Computed values

1. monoclinic O5 Sn3 Te1 (P2/m, monoclinic): r2SCAN+rVV10 volume 16 Å³/atom
2. orthorhombic H1 Mn1 Ti1 (Pmma, orthorhombic): DFT-r2SCAN volume 11 Å³/atom
3. NaCdBi (F-43m): r2SCAN+rVV10 volume 28 Å³/atom
4. Al2HfSe5 (P21/m): r2SCAN+rVV10 volume 25 Å³/atom
5. Ba8Mo8O23 (I4/mmm): DFT-r2SCAN volume 14 Å³/atom
6. rhombohedral ordered Mg0.8Hg0.2O (R-3m, rhombohedral): DFT-r2SCAN volume 11 Å³/atom
7. monoclinic Nb5 Se8 (C2/m, monoclinic): r2SCAN+rVV10 volume 21 Å³/atom
8. Cu5AlO4 (P-3m1): DFT-r2SCAN volume 11 Å³/atom
9. Sn2GeSi (Cm): DFT-r2SCAN volume 28 Å³/atom
10. triclinic Ba(VO)2(PO4)2·4H2O (P-1, triclinic): r2SCAN+U volume 10 Å³/atom
11. KBa3CrTiRu2O12 (Cmme): DFT-r2SCAN volume 12 Å³/atom
12. trigonal Mg2 Mo6 N12 V3 (P-31m, trigonal): DFT-PBEsol volume 10 Å³/atom
13. Y3GaO6 (Ibca): r2SCAN+U volume 14 Å³/atom
14. α-Al2O3 (R-3c, rhombohedral): DFT-r2SCAN volume 8 Å³/atom; vs lab value: volume = 8.47 Å³/atom (diffraction)
15. tetragonal Co4 Mn4 N16 P1 Si7 (P-4, tetragonal): DFT-r2SCAN volume 10 Å³/atom
16. Ir5Bi (P4/nmm): DFT-r2SCAN volume 17 Å³/atom